First-principles data

With r2SCAN, we obtain for Cs<sub>2</sub>NiF<sub>4</sub> in I4/mmm a Voigt–Reuss–Hill shear modulus of 18.11 GPa, an E<sub>Hill</sub> of 47.00 GPa, a max. atomic spin moment m<sub>s</sub> of 1.727 Bohr magnetons, a Poisson's ratio ν<sub>H</sub> in the Hill approximation of 0.298, a longitudinal sound speed in the polycrystalline material of 3.488 km s⁻¹ and an isotropic aggregate V<sub>S</sub> of 1.872 km s⁻¹. Calculations on SnZnSSe in P3m1 with HSE06 yield a computed lowest direct band-gap energy E<sub>dir</sub> of 1.697 eV and a direction-averaged hole mass m<sub>h</sub> (harmonic mean) of 0.402 mₑ. With PBEsol+D3(BJ), we obtain for C<sub>4</sub>H<sub>9</sub>N<sub>7</sub> in P2<sub>1</sub>/m a computed energy band gap of 4.80 eV. Calculations on ZrHfO4 in R-3m with optB86b-vdW yield a ΔH<sub>f</sub> of -3.70 eV per atom. Calculations on MnFe3S4 in P-42m with SevenNet-0 (machine-learned potential) yield a K<sub>0</sub> of 42 GPa. With EAM (force field), we obtain for FePt<sub>3</sub>Ni<sub>12</sub> in P4/mmm a cell volume per atom of 11.3 Å3/atom. Measurements on N2S3O2 (C2/c) find a = 16.329, b = 4.518 Å (X-ray structure determination, on the paper's own axes). With r2SCAN+D3(BJ), we obtain for N<sub>2</sub>S<sub>3</sub>O<sub>2</sub> in C2/c a lattice constant a of 16.29 Å, a cell parameter along the b axis of 4.481 Å, a c lattice constant of 6.405 Å, a volumetric mass density of 2.238 g/cm³, a mean NN distance of 1.510 Å and a cell angle beta (conventional cell) of 97.36 °. Calculations on BaW2O4 in I41/amd with r2SCAN yield an electronic density of states near the Fermi level (within about 0.4 eV) of 0.723 states/eV per atom. With PET-MAD-S 1.6 (machine-learned potential), we obtain for MoInO2 in R-3m a wavenumber of the lowest-lying optical phonon at the Brillouin zone centre (negative if imaginary) of 58.93 cm-1. With optB88-vdW, we obtain for Cu4I3Cl in P-43m (-1.5% biaxial strain in the (001) plane) a computed lowest direct band-gap energy E<sub>dir</sub> of 0.967 eV. With PBEsol, we obtain for Sn<sub>5</sub>Pb<sub>3</sub>Si<sub>2</sub> in Imm2 ((010) plane strained biaxially by -1.5%) a cell volume per atom of 32.8 Å3/atom. Calculations on Pb<sub>3</sub>O<sub>4</sub> in P4<sub>2</sub>/mbc ((100) plane strained biaxially by -2%) with PBEsol (remark: doubtful) yield a direction-averaged hole mass m<sub>h</sub> (harmonic mean) of 1.119 mₑ. With HSE06, we obtain for Mg<sub>2</sub>GaSbN<sub>4</sub> in Pmc2<sub>1</sub> a volumetric mass density of 4.770 g/cm³, a mean NN distance of 1.967 Å, a lattice constant a of 6.589 Å, a cell parameter along the b axis of 5.858 Å and a c lattice constant of 5.341 Å. Measurements on YSb (Fm-3m) find a volume of 29.28 Å³/atom (diffraction). With MS2, we obtain for CsCl-type YSb in Pm-3m a cell volume per atom of 26.7 Å3/atom. Calculations on TaNb2Mo2W6 in Cm with r2SCAN+SOC yield an electronic density of states near the Fermi level (within about 0.4 eV) of 0.421 states/eV per atom. With HSE06, we obtain for Ti<sub>3</sub>Si<sub>5</sub>C<sub>8</sub> in P3m1 a computed energy band gap of 1.46 eV. With HSE06, we obtain for CuAg in P2<sub>1</sub>/m a K<sub>0</sub> of 102 GPa. Calculations on trirutile CuTa<sub>2</sub>O<sub>6</sub> with r2SCAN+rVV10 yield a max. atomic spin moment m<sub>s</sub> of 0.693 Bohr magnetons. Calculations on Nb2TiN3 in Immm (+3% biaxial strain in the (100) plane, other dimensions held) with PBEsol yield an electronic density of states near the Fermi level (within about 0.2 eV) of 0.463 states/eV per atom, an E(ε) − E(0) of 38.88 meV atom⁻¹ and an average in-plane stress (tensile positive) of 19.42 GPa. Calculations on Cu<sub>3</sub>CS<sub>4</sub> in I-42m (under uniaxial strain of +1% in the [001] direction) with HSE06 yield a cell volume per atom of 15.6 Å3/atom. Calculations on CrCo<sub>12</sub>Sn<sub>3</sub> in P4/mmm with PBEsol (remark: doubtful) yield a cell volume per atom of 11.8 Å3/atom. With MACE-MPA-0 (machine-learned potential), we obtain for Ca<sub>4</sub>AgSnN<sub>2</sub> in Amm2 a cell volume per atom of 21.4 Å3/atom. With r2SCAN, we obtain for Sc<sub>8</sub>Au<sub>6</sub>InSn in C2/m a cell volume per atom of 20.2 Å3/atom. With PBEsol, we obtain for ScCu<sub>2</sub>Al<sub>3</sub> in P6/mmm a K<sub>0</sub> of 110 GPa.